First-principles data

MACE-MPA-0 (machine-learned potential) predicts that CoCu3 (#123) has a volume of 11.7 Å³/atom. PET-OMat-S (machine-learned potential) predicts that W5Mo2 (#12) has a volume of 16.1 Å³/atom. Measurements on Si (Fd-3m) find a volume of 20.02 Å³/atom (diffraction). LDA gives silicon-II a volume of 14.9 Å³/atom. r2SCAN+D3(BJ) gives WHfSe4 (#1) a volume of 22.4 Å³/atom. PET-OMAD-S+D3(BJ) (machine-learned potential) gives SiGe3S4Se4 (#1) a volume of 22.6 Å³/atom. GGA-PBEsol gives L12 Pd3Pt (Pm-3m) a volume of 14.7 Å³/atom. GGA-PBE gives RuCS (Pmn21) a volume of 11.9 Å³/atom. GGA-PBEsol gives LuAl3 (#194) a volume of 18.1 Å³/atom. Experiment gives NiBr2 (R-3m) a volume of 24.21 Å³/atom (diffraction). rVV10 gives nickel bromide (#166) a volume of 23.9 Å³/atom. PET-OMAD-S (machine-learned potential) gives Ga2AsN (P-4m2) a volume of 16.4 Å³/atom. GGA-PBEsol gives wurtzite SiGe (P63mc) a volume of 21.2 Å³/atom. PBE+D3(BJ) predicts that Hf2ZrTiTe8 (#10) has a volume of 27.5 Å³/atom. PBE+D3(BJ) predicts that Cd2Zn2SnGeO8 (#25) has a volume of 12.7 Å³/atom. r2SCAN+rVV10 gives SnWS2Se2 (#187) a volume of 21.3 Å³/atom. MACE-MPA-0 (machine-learned potential) gives Si5C2Ge3 (#8) a volume of 16.2 Å³/atom. GGA-PBEsol gives In2Ga2Sb3P (#42) a volume of 29.1 Å³/atom. r²SCAN predicts that MnCdV2O7 (#5) has a volume of 13.2 Å³/atom. GGA-PBE gives WMoSi4 (Pmmn) a volume of 13.6 Å³/atom. GGA-PBEsol predicts that Cd3TeS2 (Cmc21) has a volume of 27.6 Å³/atom. r2SCAN+rVV10 gives NaSrPbLaTi4O12 (#111) a volume of 11.7 Å³/atom. SevenNet-l3i5 (machine-learned potential) predicts that TiMoP2 (#44) has a volume of 14.9 Å³/atom. GGA-PBE predicts that TiPtSi2 (#31) has a volume of 14.6 Å³/atom. GGA-PBEsol predicts that Zr2Ir (#140) has a volume of 19.7 Å³/atom. LDA gives Li4SiGeO6 (#8) a volume of 10.0 Å³/atom.